- CuGeO2 (P4/nmm): rVV10 (remark: doubtful: the cell is unstable against strain in DFT) single-crystal elastic constant C11 160.7 GPa, single-crystal elastic constant C12 130.7 GPa, single-crystal elastic constant C13 12.70 GPa, single-crystal elastic constant C33 35.12 GPa, single-crystal elastic constant C44 -38.07 GPa
- ordered Mg0.5Zn0.5WO4 (P2), +2% biaxial strain in the (001) plane: PBE me* 1.50 m_e
- wolframite NiWO4, spins alternating (001) planes: r²SCAN density 7.971 g/cm^3, mean nearest-neighbour (NN) spacing 1.883 Å
- ScGe2SbTe5 (P3m1): rev-vdW-DF2 hole effective mass mh* harmonically averaged over directions 0.130 m_e
- MgZn4S5 (R3m), +3% biaxial strain in the (0001) plane: PBE+D4 me* 0.17 m_e
- PbZnSSe (R3m): MACE-MPA-0 (machine-learned potential) (remark: doubtful: it relaxed to a cell whose proportions differ from the given one's by over 8%; without LO-TO splitting) highest phonon wavenumber at q = 0 (without LO–TO splitting) 233 cm^-1
- ordered YGaAl0.5In0.5N3 (P1): PBE lattice parameter a 6.050 Å, b-axis lattice constant 8.050 Å, cell length c 8.056 Å, density 5.345 g/cm^3, mean nearest-neighbour (NN) spacing 2.011 Å, shortest Ga–neighbor distance in the first coordination shell 1.935 Å
- Cs2MnS2 (Ibam): WC net spin moment 1.0 μB per atom
- C, nanosheet, +2.4% biaxial strain in its plane: AIREBO (force field) strain energy 36.52 meV per atom, mean normal membrane stress (tension positive) 8.996 N/m
- NbZn2 (Fd-3m): PET-MAD-S 1.6 (machine-learned potential) V/N 15 Å^3/atom [observed: NbZn2 (P63/mmc): volume = 15.02 Å³/atom (diffraction)]
- TiPt2NiSi4 (Pm), +0.75% uniaxial strain along [010]: MACE-MPA-0 (machine-learned potential) V/N 15 Å^3/atom
- Cd2MnV2O8 (Cmce): PBE+U V/N 14 Å^3/atom
- Y2Mn2O7 (Fd-3m), spins ferromagnetic: PBE computed bandgap 1.3 eV
- SnSiO4 (Cmmm), at 6 GPa: GLLB-SC me* 0.34 m_e
- C36 TiCo2 (P63/mmc): r²SCAN (remark: doubtful) density of states within about 0.4 eV of the Fermi energy 1.076 states/eV per atom, spin polarization near the Fermi level -36.00 %, maximum local spin moment 1.489 Bohr magnetons
- MgPbBi2 (P4/mmm), +2.4% biaxial strain in the (001) plane, other dimensions held: PBEsol density of states within about 0.2 eV of the Fermi energy 0.510 states/eV per atom, mean carrier speed at the Fermi energy 8.766 10⁵ m/s, avg. in-plane stress (+ = tension) 2.154 GPa